| formula | symmetry | case | functional | remark | result | lab value |
|---|---|---|---|---|---|---|
| La2Ti2O7 | Cmc21 | -0.75% biaxial strain in the (001) plane | PBE | doubtful | hole mass (harmonic mean over directions) 3.506 m_e | - |
| BiCl₄K | - | 2D sheet | r2SCAN | doubtful | mean electron mass 0.63 electron masses | - |
| O₆Pb₂SnTi | Pmm2, No. 25 | under biaxial strain of +1.5% in the (100) plane, other dimensions fixed | PBE | - | mean distance to the nearest neighbour 2.072 Å; shortest distance from Sn to its first shell of neighbours 2.033 Å; longest distance from Sn to its first shell of neighbours 2.309 Å | - |
| Hf₂O₈TiV | Cm, No. 8 | (100) biaxial strain, ε = -2% | r2SCAN | - | lattice constant a 12.65 Å; lattice constant b 3.789 Å; lattice constant c 6.590 Å; density 6.332 g/cm³; mean distance to the nearest neighbour 1.878 Å; shortest distance from V to its first shell of neighbours 1.759 Å | - |
| F₆LiScTl₂ | Fm3̄m, No. 225 | external pressure of 6 GPa | HSE03 | - | computed smallest direct gap 5.149 eV | - |
| PdS₄Zr | P2/m, No. 10 | under biaxial strain of +2.4% in the (100) plane, other dimensions fixed | LDA | - | computed band gap 0.0 eV | - |
| F₃Nb₂O₂ | C2/c, No. 15 | - | PBE | - | volume 13 Å³ per atom | volume 12.79 Å³/atom (296 K, diffraction) |
| GaB3N2As2 | Pmm2 | - | HSEsol | - | computed smallest direct gap 1.826 eV | - |
| Y2Ge2Te5 | P-3m1 | P-3m1 order with 43% unlike pairs | rVV10 | doubtful | density of states within about 0.4 eV of the Fermi level 0.193 states/eV per atom | - |
| GaSc2BN4 | P3m1 | - | PBE | - | mean electron mass 0.32 electron masses | - |
| GeO₄Si | Cmmm, No. 65 | - | PET-OMat-S (machine-learned potential) | without LO-TO splitting | top optical phonon 839 cm⁻¹ | - |
| GaAl6SbAs6 | Imm2 | - | LAK | - | computed band gap 1.7 eV | - |